HSE06 hybrid DFT predicts that cubic Zn4OSe3 (P-43m) has a largest principal value of the lattice thermal conductivity tensor at 300 K (HSE06, phonon BTE) of 8.07 W m-1 K-1.
HSE06 hybrid DFT gives orthorhombic ZrHf2N4 (Cmcm) (temperature: 300) a largest principal value of the lattice thermal conductivity tensor at 300 K (HSE06, phonon BTE) of 19.06 W m-1 K-1, an isotopically pure mean κ_L at 300 K (HSE06, BTE) of 12.38 W m-1 K-1, a τ_4ph⁻¹/τ_tot⁻¹ for heat-carrying phonons at T = 300 K (HSE06, Boltzmann equation) of 11.8 %, a HSE06 BTE mean free path Λ_50 at 50% thermal conductivity accumulation at 300 K of 17.2 nm, a κ_ph(300 K) along a from HSE06 Boltzmann transport calculations of 19.06 W m-1 K-1 and a lattice thermal conductivity κ_b at 300 K from HSE06 BTE calculations of 9.61 W m-1 K-1.
HSE06 hybrid DFT gives CdPt3O6 (Cmmm) (temperature: 300) a largest principal value of the lattice thermal conductivity tensor at 300 K (HSE06, phonon BTE) of 57.37 W m-1 K-1, an isotopically pure mean κ_L at 300 K (HSE06, BTE) of 45.32 W m-1 K-1, a τ_4ph⁻¹/τ_tot⁻¹ for heat-carrying phonons at T = 300 K (HSE06, Boltzmann equation) of 6.8 %, a HSE06 BTE mean free path Λ_50 at 50% thermal conductivity accumulation at 300 K of 190.5 nm, a κ_ph(300 K) along a from HSE06 Boltzmann transport calculations of 42.26 W m-1 K-1 and a lattice thermal conductivity κ_b at 300 K from HSE06 BTE calculations of 32.67 W m-1 K-1.
HSE06 hybrid DFT predicts that zinc-blende aluminum arsenide (F-43m) (temperature: 300) has a largest principal value of the lattice thermal conductivity tensor at 300 K (HSE06, phonon BTE) of 97.84 W m-1 K-1, an isotopically pure mean κ_L at 300 K (HSE06, BTE) of 97.84 W m-1 K-1, a τ_4ph⁻¹/τ_tot⁻¹ for heat-carrying phonons at T = 300 K (HSE06, Boltzmann equation) of 17.2 %, a HSE06 BTE mean free path Λ_50 at 50% thermal conductivity accumulation at 300 K of 376.8 nm, a κ_ph(300 K) along a from HSE06 Boltzmann transport calculations of 97.84 W m-1 K-1 and a lattice thermal conductivity κ_b at 300 K from HSE06 BTE calculations of 97.84 W m-1 K-1. Measurements on it find a thermal conductivity of 91 W/(m K) (300 K, handbook value).
HSE06 hybrid DFT predicts that rhombohedral ordered In0.5Al0.5Sb (R3m) has a largest principal value of the lattice thermal conductivity tensor at 300 K (HSE06, phonon BTE) of 20.68 W m-1 K-1.
HSE06 hybrid DFT gives orthorhombic In3AsP2 (Imm2) (temperature: 300) a largest principal value of the lattice thermal conductivity tensor at 300 K (HSE06, phonon BTE) of 47.62 W m-1 K-1, an isotopically pure mean κ_L at 300 K (HSE06, BTE) of 46.72 W m-1 K-1, a τ_4ph⁻¹/τ_tot⁻¹ for heat-carrying phonons at T = 300 K (HSE06, Boltzmann equation) of 22.8 %, a HSE06 BTE mean free path Λ_50 at 50% thermal conductivity accumulation at 300 K of 1179.6 nm, a κ_ph(300 K) along a from HSE06 Boltzmann transport calculations of 47.62 W m-1 K-1 and a lattice thermal conductivity κ_b at 300 K from HSE06 BTE calculations of 46.18 W m-1 K-1.
HSE06 hybrid DFT gives chalcopyrite silver aluminum telluride (temperature: 300) a largest principal value of the lattice thermal conductivity tensor at 300 K (HSE06, phonon BTE) of 2.01 W m-1 K-1, an isotopically pure mean κ_L at 300 K (HSE06, BTE) of 1.98 W m-1 K-1, a τ_4ph⁻¹/τ_tot⁻¹ for heat-carrying phonons at T = 300 K (HSE06, Boltzmann equation) of 21.6 %, a HSE06 BTE mean free path Λ_50 at 50% thermal conductivity accumulation at 300 K of 88.0 nm, a κ_ph(300 K) along a from HSE06 Boltzmann transport calculations of 2.01 W m-1 K-1 and a lattice thermal conductivity κ_b at 300 K from HSE06 BTE calculations of 2.01 W m-1 K-1.
HSE06 hybrid DFT predicts that orthorhombic ordered Mg0.5Cd0.25Zn0.25O (Pmn2_1) (temperature: 300) has a largest principal value of the lattice thermal conductivity tensor at 300 K (HSE06, phonon BTE) of 22.35 W m-1 K-1, an isotopically pure mean κ_L at 300 K (HSE06, BTE) of 18.50 W m-1 K-1, a τ_4ph⁻¹/τ_tot⁻¹ for heat-carrying phonons at T = 300 K (HSE06, Boltzmann equation) of 6.0 %, a HSE06 BTE mean free path Λ_50 at 50% thermal conductivity accumulation at 300 K of 198.5 nm, a κ_ph(300 K) along a from HSE06 Boltzmann transport calculations of 22.35 W m-1 K-1 and a lattice thermal conductivity κ_b at 300 K from HSE06 BTE calculations of 13.92 W m-1 K-1.
HSE06 hybrid DFT predicts that hexagonal Y4CaSi3O13 (P6_3) (temperature: 300) has a largest principal value of the lattice thermal conductivity tensor at 300 K (HSE06, phonon BTE) of 1.79 W m-1 K-1, an isotopically pure mean κ_L at 300 K (HSE06, BTE) of 1.55 W m-1 K-1, a τ_4ph⁻¹/τ_tot⁻¹ for heat-carrying phonons at T = 300 K (HSE06, Boltzmann equation) of 13.7 %, a HSE06 BTE mean free path Λ_50 at 50% thermal conductivity accumulation at 300 K of 5.2 nm, a κ_ph(300 K) along a from HSE06 Boltzmann transport calculations of 1.42 W m-1 K-1 and a lattice thermal conductivity κ_b at 300 K from HSE06 BTE calculations of 1.42 W m-1 K-1.
HSE06 hybrid DFT predicts that monoclinic SnBeAsP (Cc) has a largest principal value of the lattice thermal conductivity tensor at 300 K (HSE06, phonon BTE) of 32.32 W m-1 K-1.
HSE06 hybrid DFT predicts that orthorhombic CrLiNaO4 (Cmcm) has a largest principal value of the lattice thermal conductivity tensor at 300 K (HSE06, phonon BTE) of 3.59 W m-1 K-1.
HSE06 hybrid DFT predicts that orthorhombic AlZnAsS (Pmn2_1) (temperature: 300, grain: 20) has a largest principal value of the lattice thermal conductivity tensor at 300 K (HSE06, phonon BTE) of 17.77 W m-1 K-1, an isotopically pure mean κ_L at 300 K (HSE06, BTE) of 17.81 W m-1 K-1, a τ_4ph⁻¹/τ_tot⁻¹ for heat-carrying phonons at T = 300 K (HSE06, Boltzmann equation) of 10.3 %, a HSE06 BTE mean free path Λ_50 at 50% thermal conductivity accumulation at 300 K of 226.8 nm, a κ_ph(300 K) along a from HSE06 Boltzmann transport calculations of 17.77 W m-1 K-1 and a lattice thermal conductivity κ_b at 300 K from HSE06 BTE calculations of 16.82 W m-1 K-1.